Calculated properties

crystal	space group	system	functional	remark	result	experimental value
KLi2TaTe4	I-42m, #121	-	r²SCAN+rVV10	-	volume 31.6 Å³ per atom	-
Bi4Cl7O4Tl	C2221, #20	-	DD-RSH-CAM	-	calculated band gap by DD-RSH-CAM 3.58 eV	-
CdS on GaAs at +0.8% strain, anion first	-	-	VASP (LAK)	positive if it keeps its carrier in the second material	valence band offset 0.924 eV; conduction band offset -0.242 eV	-
cadmium in Ga17In19N36 of thickness 20 nm	-	-	VASP (HSE06 on PBE+U geometries)	-	log10 of the SRH lifetime -5.11 s	-
LiS4Ta2	P-3m1, #164	-	r²SCAN+rVV10	-	exfoliation energy 26.1 meV/Å²; exfoliation energy without the dispersion term 5.4 meV/Å²	-
sodium tin trifluoride (NaSnF3)	R-3, #148	-	r²SCAN+rVV10	-	volume 18.0 Å³ per atom	-
GaAs subjected to +0.5% strain with Ge impurities at a density of 2.2×10¹³ cm⁻³	-	-	VASP (r²SCAN)	-	binding energy 25.7 meV; rms radius 3.71 nm; freeze-out temperature 36.6 K	-
crystal of InSe grown under hydrogen at 10^0 bar, anion share 1 and a temperature of 650 °C, with zinc doping of 10^18.22 per cm³	-	-	VASP (PBEsol with hybrid band edges)	-	log10 of the holes per cm³ 15.44	-
W3ReB4	Imm2	-	DFT-r2SCAN	-	calculated band gap 0.00 eV	-
LiMgPdSb	F-43m	(110) surface	r²SCAN+rVV10	-	work function 2.70 eV	-
zirconium(IV) molybdate (ZrMo2O8)	P-3m1, #164	-	r²SCAN+rVV10	-	net moment 0.00 μB per atom	-
zinc-blende GaP	F-43m	(110) surface	DD-RSH-CAM, with the vacuum from r²SCAN+rVV10	-	ionisation energy by DD-RSH-CAM 5.78 eV; electron affinity by DD-RSH-CAM 3.44 eV	ionisation energy = 6.01 eV ((110) face), electron affinity = 3.74 eV ((110) face, photoemission ionisation energy less the band gap)
AlCs2InO4	I-4, #82	-	DFT-r2SCAN	-	volume 18.9 Å³ per atom	-
Ge grown at 850 °C and doped with Ga to 10^20.04 cm⁻³	-	-	VASP (PBEsol with hybrid band edges)	in holes, at the solubility limit	log10 of the doping limit per cm³ 20.63	-
Au3Mg2O6Pa	C2/m, #12	-	DFT-r2SCAN	-	electronic permittivity by r2SCAN 6.24	-
AsBiMgTe4	C2/m, #12	-	r²SCAN+rVV10	-	net moment 0.00 μB per atom	-
Ba2Pd2Zn	C2/c, #15	-	DFT-r2SCAN	-	energy of formation -0.53 eV per atom	-
Dy3Ni6Si2	Im-3m	-	DFT-r2SCAN	-	volume 15.0 Å³ per atom	-
GdCuO2	R-3m	-	PET-OMat, on slabs that it relaxed and DFT didn't	-	mean surface energy of the equilibrium shape, from slabs that a learned potential alone relaxed 0.62 J/m²; share of the equilibrium shape on its main form of face, from slabs that a learned potential alone relaxed 92 %; flatness of the equilibrium shape, from slabs that a learned potential alone relaxed 1; elongation of the equilibrium shape, from slabs that a learned potential alone relaxed 1.7; sphericity of the equilibrium shape, from slabs that a learned potential alone relaxed 0.80	-
HfLiPdSr	P4/nmm, #129	-	DFT-r2SCAN	-	volume 24.4 Å³ per atom	-
F–Si–NH–Si–Cl dimers at +1% strain	-	-	r²SCAN ΔSCF with a full core hole	-	Si 2p shift of the right atom 1.40 eV	-
Al2O7Rh2Zn	P-1, #2	-	DFT-r2SCAN	-	density 5.88 g/cm³; energy above competing phases 104 meV/atom; cohesive energy 5.24 eV/atom	-
CaEu2Pt2	P-3m1, #164	-	DFT-PBE	-	energy of formation -0.70 eV per atom	-
Cl3InMg	Pnma, #62	-	r²SCAN+U, scaled to measurement	-	energy of Mn²⁺'s emission from r2SCAN+U 1.78 eV	-